Compound	Symmetry	observed	Theory	Remark	Result
tetragonal AlMn2ScAs	I4mm	-	SevenNet-0 (machine-learned potential)	-	elastic stiffness constant C44 20.30 GPa; Hill-averaged Poisson ratio 0.382
tetragonal Ga2Pt2Y	I4/mmm	-	PET-OMat-S (machine-learned potential)	-	elastic stiffness constant C44 51.36 GPa; Hill-averaged Poisson ratio 0.351; isotropic aggregate VP 3.870 km s⁻¹; polycrystalline shear wave velocity 1.854 km s⁻¹; θD^el 235.1 K
B2 MgAg	Pm-3m	C44 = 47.55 GPa (beta', single crystal, 300 K)	PBE	-	elastic stiffness constant C44 48.91 GPa; Hill-averaged Poisson ratio 0.305; isotropic aggregate VP 4.158 km s⁻¹; polycrystalline shear wave velocity 2.201 km s⁻¹; θD^el 276.9 K
Pd	Fm-3m	C44 = 71.73 GPa (single crystal, 300 K)	PBE	-	elastic stiffness constant C44 62.65 GPa
tetragonal BiLaNaI	P4/mmm	-	PBE+D3	doubtful	elastic stiffness constant C44 11.74 GPa; Hill-averaged Poisson ratio 0.289; isotropic aggregate VP 3.141 km s⁻¹; polycrystalline shear wave velocity 1.711 km s⁻¹; θD^el 174.1 K
trigonal Fe4LiNaO6	P-3m1	-	MACE-MPA-0 (machine-learned potential)	-	elastic stiffness constant C44 32.30 GPa; Hill-averaged Poisson ratio 0.344; isotropic aggregate VP 6.495 km s⁻¹; polycrystalline shear wave velocity 3.169 km s⁻¹; θD^el 481.4 K
ZrCu2Cd	Fm-3m	-	PBE	-	elastic stiffness constant C44 73.31 GPa; Hill-averaged Poisson ratio 0.308; isotropic aggregate VP 4.675 km s⁻¹; polycrystalline shear wave velocity 2.463 km s⁻¹; θD^el 322.6 K
Co3In2	R-3m	-	PET-OMat-S (machine-learned potential)	-	elastic stiffness constant C44 31.68 GPa
rhombohedral NiCdO2	R-3m	-	CHGNet 0.3.0 (machine-learned potential)	-	elastic stiffness constant C44 21.39 GPa; Hill-averaged Poisson ratio 0.415; isotropic aggregate VP 4.461 km s⁻¹; polycrystalline shear wave velocity 1.702 km s⁻¹; θD^el 254.8 K
cubic PbCdLi2	Fm-3m	-	PBE	-	elastic stiffness constant C44 30.77 GPa; Hill-averaged Poisson ratio 0.288
wurtzite InN	P63mc	Vickers hardness = 11.2 GPa, Debye temperature = 674 K (300 K); InN (P63mc): C44 = 55 GPa (film, grazing-incidence inelastic x-ray scattering)	GFN1-xTB (tight binding)	-	elastic stiffness constant C44 22.87 GPa; Hill-averaged Poisson ratio 0.335; calculated Vickers hardness (empirical relation) 4.315 GPa; isotropic aggregate VP 4.326 km s⁻¹; polycrystalline shear wave velocity 2.157 km s⁻¹; θD^el 278.0 K
rhombohedral TaYC2	R-3m	-	PET-MAD-S 1.6 (machine-learned potential)	-	elastic stiffness constant C44 163.5 GPa; Hill-averaged Poisson ratio 0.200; isotropic aggregate VP 6.411 km s⁻¹; polycrystalline shear wave velocity 3.928 km s⁻¹; θD^el 544.9 K